Task: estimate the r2SCAN result for orthorhombic RuB2 ([001]–[100] shear strain: +2.25%) (remark: without LO-TO splitting).
Answer: highest-frequency Γ mode without LO–TO splitting 832 1/cm

Task: estimate the rVV10 result for Sn2S3 (space group C2/m) (remark: doubtful: it relaxed to a cell whose proportions differ from the given one's by over 8%; without LO-TO splitting).
Answer: highest-frequency Γ mode without LO–TO splitting 267 1/cm

Task: estimate the PBEsol result for NbMo4Pt2Al (space group P-4m2) (remark: without LO-TO splitting).
Answer: highest-frequency Γ mode without LO–TO splitting 481 1/cm

Q: What does optPBE-vdW give for L10 FeNi (+1.5% uniaxial deformation along [100]) (remark: without LO-TO splitting)?
A: The highest-frequency Γ mode without LO–TO splitting is 279 1/cm.

Q: What does r2SCAN give for Ag2Cs2SeTe (space group P4mm, tetragonal) (remark: without LO-TO splitting)?
A: The highest-frequency Γ mode without LO–TO splitting is 115 1/cm.

Q: What does PET-OMat-S (machine-learned potential) give for NiPt2Y2 (space group Immm, orthorhombic) (remark: without LO-TO splitting)?
A: The highest-frequency Γ mode without LO–TO splitting is 231 1/cm.

Task: estimate the PBEsol result for Co2V (space group Immm, orthorhombic) (remark: without LO-TO splitting).
Answer: highest-frequency Γ mode without LO–TO splitting 273 1/cm

Q: What does PET-OMat-S (machine-learned potential) give for MgPbC2O6 (space group R-3, rhombohedral) (using the BaMgC2O6 cell parameters) (remark: without LO-TO splitting)?
A: The highest-frequency Γ mode without LO–TO splitting is 1360 1/cm.

Q: What does PET-OMAD-S (machine-learned potential) give for BN (space group F-43m) (+1.2% uniaxial strain along [001]) (remark: without LO-TO splitting)?
A: The highest-frequency Γ mode without LO–TO splitting is 1024 1/cm.
In experiments on unstrained BN (F-43m), the highest zone-centre phonon is 1054 cm⁻¹.

Task: estimate the r2SCAN result for BaB2PbO6 (space group R-3, rhombohedral) (+2% equibiaxial strain in (10-10)) (remark: without LO-TO splitting).
Answer: highest-frequency Γ mode without LO–TO splitting 1205 1/cm

Task: estimate the HSE06 result for CoAuBi3 (space group P21/m) (+2% biaxial strain in the (001) plane) (remark: without LO-TO splitting).
Answer: highest-frequency Γ mode without LO–TO splitting 220 1/cm

Q: What does r2SCAN give for AlGa3In3As7 (space group R3m, rhombohedral) (remark: without LO-TO splitting)?
A: The highest-frequency Γ mode without LO–TO splitting is 370 1/cm.